Within r2SCAN, a hexagonal PdY₂As₂(11-20) slab in P6₃mc (8.5 Å thin film) is found to have an ionization potential (IP) of 3.83 eV.
Within r2SCAN+SOC, tetragonal ZnCuLa₄ in P4/mmm is found to have a density of states N(E) averaged over approximately E_F ± 0.2 eV of 1.169 states/eV per atom.
Within r2SCAN, the Ru_Si defect in orthorhombic Cu₂MgSiS₄ in Pmn2₁ (1 in every 4 substituted) is found to have a calculated largest E_g near the Fermi energy of 1.024 eV and a calculated energy of the lowest unoccupied state relative to the highest occupied state of 0.801 eV. In the lab, undoped Cu2MgSiS4 (Pmn21) shows a band gap of 3.2 eV (powder, UV/Vis/NIR diffuse reflectance).
Within HISS, a tetragonal SnMgSb₂(110) slab in I-42d (6.9 Å thin film) is found to have an E_vac − E_CBM of 4.61 eV.
Within PET-OMAD-S (machine-learned potential), tetragonal AuZrGe₂ in P4/nmm is found to have a lowest q = 0 optical phonon frequency ν_opt (minus sign if imaginary) of 30.23 cm⁻¹.
Within r2SCAN, a hexagonal SnPd₂Y(10-10) slab in P6₃/mmc (11.8 Å thin film) is found to have an average nearest-neighbor distance ⟨d_NN⟩ of 2.727 Å, a height difference between the highest and lowest nuclei in the film of 10.20 Å and a minimum interatomic distance of 2.638 Å.
Within r2SCAN, a tetragonal ZnFeTi₄(110) slab in P4/mmm (8.3 Å thin film) (remark: doubtful) is found to have a work function Φ of 3.98 eV.
tetragonal AlCu₂Ta in P4/mmm was studied in r2SCAN, where its density of states N(E) averaged over approximately E_F ± 0.2 eV equals 0.440 states/eV per atom and its mean Fermi speed equals 6.486 10⁵ m/s.
The (100) surface of Ni4Al in Imma (7.6 Å film) was studied in HSE06 (remark: doubtful: it includes the strain energy of another functional's geometry), where its surface energy σ equals 1.69 J m-2.
Within PBEsol, tetragonal CuKH₂ in I-42d is found to have a bulk modulus B_0 of 35 GPa.
Within MACE-MPA-0 (machine-learned potential), hexagonal Pt₂IrY₃Mg₃ in P-62m (remark: without LO-TO splitting) is found to have a highest phonon wavenumber at q = 0 (without LO–TO splitting) of 284 cm⁻¹.
Within mTASK, the Se_S defect (site 1 of 2) in monoclinic MnMg₅S₆ in C2/m (4.17% Se-doped) is found to have a net μ_spin per cell of 20 Bohr magnetons and a maximum atom-resolved spin moment of 4.622 Bohr magnetons.
The Cd_Sc defect in thortveitite-type scandium pyrogermanate in C2/m (1 in every 6 substituted) was studied in Hartree-Fock, where its net μ_spin per cell equals 1 Bohr magnetons and its maximum atom-resolved spin moment equals 0.500 Bohr magnetons.
tetragonal RuFeCr₂V₁₂ in I4/mmm was studied in LDA, where its density of states N(E) averaged over approximately E_F ± 0.4 eV equals 1.080 states/eV per atom.
The (010) surface of InGa4AsSb4 in Cm (4.3 Å film) was studied in PBEsol, where its E_vac − E_CBM equals 3.86 eV.
Within HISS, a tetragonal RhMnZr₂(110) slab in P4/mmm (9.0 Å thin film) (remark: doubtful) is found to have a work function Φ of 4.01 eV.
trigonal Sn₃As₂S₆ in P-3 was studied in HSE06, where its formation energy per atom equals -0.24 eV per atom.
a monoclinic V₂Hf₂C₃(001) slab in C2/m (10.0 Å thin film) was studied in HISS, where its net magnetization equals 0.23 Bohr magnetons per atom.
A sheet of Hf5S8Se2 was studied in r2SCAN, where its ionization potential (IP) equals 6.44 eV.
Within r2SCAN, the (100) surface of SrCuZn3 in Cmcm (6.0 Å film) is found to have a surface energy σ of 0.83 J m-2.
Within GW (G0W0 from PBE), monoclinic AlTlI₄ in P2₁/c is found to have a calculated largest E_g near the Fermi energy of 5.124 eV and a calculated energy of the lowest unoccupied state relative to the highest occupied state of 5.124 eV.
Within LDA, the Ir_Co defect in rhombohedral PdCoGe₄ in R-3m (1 in every 4 substituted) is found to have a density of states N(E) averaged over approximately E_F ± 0.4 eV of 0.392 states/eV per atom.
tetragonal niobium oxide arsenate in P4/n was studied in HISS, where its calculated largest E_g near the Fermi energy equals 6.254 eV and its calculated energy of the lowest unoccupied state relative to the highest occupied state equals 6.254 eV.
orthorhombic Ga₂Pd₅Ba in Immm was studied in PBEsol (remark: without LO-TO splitting), where its highest phonon wavenumber at q = 0 (without LO–TO splitting) equals 264 cm⁻¹.